Calculated properties

Q: What does r²SCAN give for KSbTeO₆ (#149)?
A: The volume is 15.9 Å³ per atom.

Q: What does r2SCAN+rVV10 give for K₂AuP (#63)?
A: The volume is 27.2 Å³ per atom.
In the lab, it shows a volume of 27.90 Å³/atom (diffraction).

Q: What does r2SCAN+rVV10 give for Li2WO3(TeO3) (R3)?
A: The volume is 11.6 Å³ per atom.
In experiments on Li2WO3(TeO3) (P21/c), the volume is 12.21 Å³/atom (293 K, diffraction).

Task: estimate the r2SCAN+rVV10 result for Cs₃H(SH)₂ (#85).
Answer: volume 25.8 Å³ per atom

Q: What does PBEsol give for SrSb₃ (#225)?
A: The volume is 29.1 Å³ per atom.

Q: What does PBEsol give for Li3Al (I4/mmm)?
A: The volume is 16.6 Å³ per atom.

Task: estimate the r²SCAN result for Na2Li2HfTe4 (C2/m).
Answer: volume 28.0 Å³ per atom

Task: estimate the r²SCAN result for Ca₂GaGe₃ (#186).
Answer: volume 22.9 Å³ per atom

Q: What does r²SCAN give for MnPt₄ (#87)?
A: The volume is 15.1 Å³ per atom.

Q: What does r²SCAN give for ThSnS (P4/nmm)?
A: The volume is 24.9 Å³ per atom.

Q: What does r2SCAN+rVV10 give for Na₂O₂ (#136)?
A: The volume is 15.6 Å³ per atom.
Experimentally, Na2O2 (P-62m) has a volume of 12.40 Å³/atom (diffraction).

Task: estimate the r2SCAN+rVV10 result for ordered Na₀.₅Li₁.₅S (#26).
Answer: volume 15.8 Å³ per atom

Q: What does r²SCAN give for K2O2 (Cmce)?
A: The volume is 18.8 Å³ per atom.
Experiment gives it a volume of 19.10 Å³/atom (diffraction).

Q: What does r2SCAN+rVV10 give for SbCl3 (P63/m)?
A: The volume is 26.3 Å³ per atom.

Q: What does r²SCAN give for PbBiO2I (Cmcm)?
A: The volume is 22.9 Å³ per atom.

Task: estimate the r²SCAN result for CdAlSbTe (Pmn21).
Answer: volume 32.0 Å³ per atom

Q: What does r²SCAN give for LuGaC (#63)?
A: The volume is 15.0 Å³ per atom.

Task: estimate the HSE06 result for BaMgSi (#62).
Answer: volume 27.7 Å³ per atom
Experiment gives BaMgSi (P4/nmm) a volume of 27.88 Å³/atom (diffraction).

Task: estimate the r²SCAN result for KBa3Bi2H (Imm2).
Answer: volume 37.7 Å³ per atom

Q: What does r²SCAN give for LiNbRhAl (#129)?
A: The volume is 15.8 Å³ per atom.

Task: estimate the r²SCAN result for chalcopyrite LiGaTe₂ (#122).
Answer: volume 30.1 Å³ per atom

Q: What does PBEsol give for Mg₄Hg₃P₂ (#164)?
A: The volume is 19.8 Å³ per atom.

Task: estimate the r2SCAN+rVV10 result for Cs2CrCl6 (I4/mmm).
Answer: volume 28.5 Å³ per atom

Task: estimate the optB86b-vdW result for GaSnBr₃ (#148).
Answer: volume 34.7 Å³ per atom

Q: What does PBEsol give for SrMgBiH (#156)?
A: The volume is 23.6 Å³ per atom.

Q: What does r²SCAN give for TaCuB4 (P6/mmm)?
A: The volume is 9.1 Å³ per atom.

Task: estimate the r2SCAN+rVV10 result for CuHg2 (P4/mmm).
Answer: volume 20.0 Å³ per atom

Task: estimate the r2SCAN+rVV10 result for MgBe2Cl6 (C222).
Answer: volume 22.0 Å³ per atom

Task: estimate the r²SCAN result for Pa₃Mo (#225).
Answer: volume 22.1 Å³ per atom

Task: estimate the r²SCAN result for ScPt (#63).
Answer: volume 18.1 Å³ per atom
In experiments on ScPt (Pm-3m), the volume is 17.45 Å³/atom (diffraction).

Task: estimate the r²SCAN result for AlBO₃ (#44).
Answer: volume 12.7 Å³ per atom
In the lab, AlBO3 (R-3c) shows a volume of 7.91 Å³/atom (diffraction).

Q: What does r²SCAN give for AgHf₄N₃ (#166)?
A: The volume is 13.8 Å³ per atom.